PET-MAD-S 1.6 (machine-learned potential) run on TiNi3 [Pmmn], at 15 GPa finished: volume = 10.7 Å³ per atom [measured: TiNi3 (P63/mmc) at ambient pressure: volume 11.67 Å³/atom (diffraction)]
DFT-LDA run on CuV2 [No. 164] finished: density of states within about 0.2 eV of the Fermi level = 1.241 states/eV per atom
HSE06 hybrid DFT run on ScAl2GaN4 [Cmmm] finished: density = 4.981 g/cm³, mean distance to the nearest neighbour = 2.084 Å, lattice constant a = 5.946 Å, lattice constant b = 8.406 Å, lattice constant c = 2.997 Å, mean distance from the Al site to its 6 nearest neighbours = 2.108 Å
SevenNet-0 (machine-learned potential) run on BiFeTi3Sc3Sb [No. 189] finished: volume = 20.1 Å³ per atom